ordered Sn0.5Ge0.5Se0.25Te0.75 (Pm), +0.5% isotropic strain within the (001) plane by GLLB-SC -> theoretical Eg 0.83 eV
Sc5GaN6 (P2/m) by TPSS -> theoretical Eg 0.30 eV
Nb4NiSi (P4/mcc) by LDA -> theoretical Eg 0.00 eV [observed: band gap = 0 eV (a metal, no gap)]
intermetallic Fe3MnPtNi (P4mm), -0.75% isotropic strain within the (001) plane by PBEsol (remark: doubtful) -> theoretical Eg 0.00 eV
ordered Ta0.5Nb0.5TiSi2 (Pmmm), external pressure of 2.5 GPa by r2SCAN -> theoretical Eg 0.00 eV
antifluorite sodium telluride, +2.4% uniaxial deformation along [111] by PW91 -> theoretical Eg 1.98 eV
indium antimonide (Cmcm) by optB88-vdW -> theoretical Eg 0.00 eV [observed: InSb (ZnS type, F-43m): band gap = 0.17 eV (298 K)]
m-zirconia by mBJ -> theoretical Eg 4.62 eV [observed: band gap = 5.5 eV]